Calculated properties

| Formula | Space group | Case | Theory | Remark | Result | measured |
|---|---|---|---|---|---|---|
| PtTe2 | P-3m1 | - | r2SCAN+rVV10 | - | N(E) within ~0.2 eV of EF 0.383 states/eV per atom | - |
| trigonal Mo2SSe3 | P3m1, no. 156 | (0001)-plane biaxial strain: +1.5% | HSE06@PBE | - | calculated bandgap energy 1.06 eV | - |
| AlN | Fm-3m | - | HSE03 | - | calculated direct gap Eg,dir 6.934 eV | AlN (F-43m): smallest direct gap = 5.93 eV (film, spectroscopic ellipsometry) |
| δ-WN | P-6m2 | - | LDA | - | N(E) within ~0.2 eV of EF 0.497 states/eV per atom; mean Fermi speed 7.216 10⁵ m/s | - |
| BaS2 | C2/c | +6.75% shear strain between [100] and [010] | AM05 | - | strain energy 4.810 meV atom⁻¹; stress in shear 0.796 GPa | - |
| tetragonal Ba2FeTaO6 | P4/mmm, no. 123 | +3% biaxial strain parallel to (001), zero out-of-plane strain | PET-OMat-S (machine-learned potential) | not the ground state | strain energy 26.91 meV atom⁻¹; mean in-plane stress σ∥ (positive = tensile) 9.544 GPa | - |
| monoclinic Cd6TeS2Se3 | C2, no. 5 | - | PBEsol | - | cell volume per atom 27.9 A^3/atom | - |
| Mg5Cd2O7 | C2/m | -2% biaxial strain in the (001) plane | PET-OMat-S (machine-learned potential) | - | strain energy 7.739 meV atom⁻¹; mean in-plane stress σ∥ (positive = tensile) -5.855 GPa | - |
| GeSi3C3Sn | P3m1 | - | r2SCAN | doubtful: it includes the strain energy of another functional's geometry | E_form 0.37 eV/atom | - |
| orthorhombic Ge2N2O | Cmc21, no. 36 | (010)-plane biaxial strain: -3% | PBE | - | maximum first-shell O–neighbour separation r_max 1.785 Å; perpendicular strain ε⊥ along the (010) normal 1.218 % | - |
| cubic AgAu2In | F-43m, no. 216 | - | r2SCAN | - | cell volume per atom 18.4 A^3/atom | - |
| rhombohedral KLaO2 | R-3m, no. 166 | - | PBEsol | - | cell volume per atom 18.2 A^3/atom | volume = 18.49 Å³/atom (diffraction) |